compound & space group & system & expt. & functional & remark & computed E$_{gap}$ [eV] \\
\hline
BiTlS$_{2}$ & R$\bar{3}$m & - & band gap 0.4 eV & PBEsol & doubtful & 0.2 \\
ordered W$_{0.5}$Mo$_{0.5}$S$_{2}$ & Pm & (001) plane strained biaxially by +2.25% & unstrained W0.5Mo0.5S2 (alloy, P63/mmc): band gap 1.4 eV (photoluminescence at ambient conditions) & HSE06@PBE & - & 1.1 \\
Pb2Si3Ge5 & I-4m2 & - & - & rev-vdW-DF2 & - & 0.0 \\
wurtzite CdS & - & - & band gap 2.42 eV (hexagonal) & PBE+D3(BJ) & - & 1.2 \\
fluorite-type CoSi$_{2}$ & Fm$\bar{3}$m & 5 GPa & - & PBE & - & 0.0 \\
GaIn$_{4}$AlTe$_{3}$Se$_{3}$ & - & 2D sheet & - & PBE & - & 1.5 \\
sinoite (Si$_{2}$N$_{2}$O) & - & under biaxial strain of -3% in the (001) plane, other dimensions fixed & - & GW (G₀W₀@PBE) & - & 7.6 \\
Sb₂SSeTe & R3m & (0001) in-plane biaxial strain of -0.75% & - & GW (G₀W₀@PBE) & doubtful: the step to a band edge, which was taken from another method's bands, may not hold here & 0.3 \\